In the lab, unstrained Si3N4 (amorphous) shows a band gap of 5.0 eV (approximate value). Within HSE06@PBE, beta-silicon nitride (+0.75% [0001] uniaxial strain) is found to have a calculated bandgap energy of 5.62 eV. Within BLYP, Fe3Co3Si2 (R3m) (-1% biaxial strain in the (0001) plane) is found to have a calculated bandgap energy of 0.00 eV. When Pb2ScTaO6 (Fm-3m) is measured, the highest zone-centre phonon is 823 cm⁻¹ (single crystal, Raman scattering). Within MACE-MPA-0 (machine-learned potential), Pb2ScTaO6 (lead scandium tantalate) (P4/mmm) (remark: without LO-TO splitting) is found to have a highest Γ-point phonon frequency of 734 1/cm. Within DFT-LDA, Ti3CN2 (I4/mmm) (remark: doubtful: it includes the strain energy of another functional's geometry) is found to have a ΔEf of -1.97 eV atom⁻¹. As measured, NiSc (Pm-3m) has a volume of 15.94 Å³/atom (diffraction). NiSc (Pm-3m) was studied in DFT-LDA, where its atomic volume equals 14.6 Å3/atom. CoNi2B3 (Amm2) was studied in BLYP, where its ΔEf equals -0.19 eV atom⁻¹. Within DFT (PBE), CoCuSn2 (P-6m2) (-2% uniaxial strain along [11-20]) is found to have an atomic volume of 18.1 Å3/atom. Within DFT (PBE), WSe3 (tungsten triselenide) (P21/c) (remark: doubtful: it includes the strain energy of another functional's geometry) is found to have a ΔEf of -0.12 eV atom⁻¹. Within DFT (PBE), GeSi7 (P-43m) is found to have an atomic volume of 20.8 Å3/atom. GeSc2S2Te2 (Imm2) was studied in r2SCAN meta-GGA (remark: doubtful: it relaxed to a cell whose proportions differ from the given one's by over 8%), where its atomic volume equals 25.2 Å3/atom. Within DFT (PBEsol), HfSnSe4 (Cmmm) is found to have a ΔEf of -0.66 eV atom⁻¹. Within DFT (PBE), Cu3Mn2Sb4 (P63/mmc) is found to have a max. atomic spin moment ms of 2.850 μB. AgGaO2 (silver gallium oxide) (I-42d) was studied in r2SCAN meta-GGA, where its mass per unit volume equals 6.395 g cm⁻³, its avg. NN distance rNN equals 1.983 Å, its cell parameter a equals 5.119 Å, its cell parameter along the c axis equals 8.308 Å and its average O-site bond length (4 nearest neighbors) equals 2.116 Å. Within DFT (PBEsol), NaBiSn2O6 (P4/mmm) is found to have a ΔEf of -1.53 eV atom⁻¹. GaAlAsP (Cm) (uniaxially strained by +3% along [100], zero transverse strain) was studied in DFT (PBEsol), where its calculated Eg^dir equals 1.258 eV. Within r2SCAN meta-GGA, HfZrO4 (HZO) (I-4m2) is found to have a polycrystalline shear modulus in the Voigt-Reuss-Hill approximation of 45.58 GPa, a VRH-averaged elastic modulus E of 126.7 GPa, an elastic stiffness constant C11 of 354.2 GPa, an elastic stiffness constant C12 of 107.7 GPa and an elastic stiffness constant C13 of 145.1 GPa. Al3NAs2 (P3m1) was studied in PBE+D2, where its calculated bandgap energy equals 0.00 eV. Cu2CdPbO4 (P4mm) was studied in rev-vdW-DF2, where its mass per unit volume equals 7.238 g cm⁻³, its avg. NN distance rNN equals 2.053 Å, its cell parameter a equals 3.902 Å, its cell parameter along the c axis equals 7.693 Å and its average Cu-site bond length (4 nearest neighbors) equals 1.983 Å. Bi3AlO6 (R3) was studied in r2SCAN meta-GGA (remark: doubtful: it includes the strain energy of another functional's geometry), where its ΔEf equals -1.61 eV atom⁻¹. Ga3AlO6 (Cm) (-1.6% biaxial strain in the (001) plane) was studied in DFT (PBEsol), where its atomic volume equals 10.1 Å3/atom. Li6CSe (P-6m2) (at the lattice parameters of Li6CS) was studied in PBE+SOC, where its D(E) averaged from about 0.2 eV below to about 0.2 eV above EF equals 0.106 states/eV per atom. Within PET-OMAD-S (machine-learned potential), Mg5Se2Te3 (I-4m2) is found to have an atomic volume of 30.3 Å3/atom. In the lab, unstrained Al (Fm-3m) shows a band gap of 0 eV (a metal, no gap). Within DFT (PBE), hcp Al (P63/mmc) (-0.5% biaxial strain in the (0001) plane) is found to have a calculated bandgap energy of 0.00 eV. Within PBE+D3(BJ), rhombohedral antimony (R-3m) ((0001) plane strained biaxially by +2%, remaining dimensions unchanged) (remark: doubtful) is found to have a D(E) averaged from about 0.2 eV below to about 0.2 eV above EF of 0.062 states/eV per atom.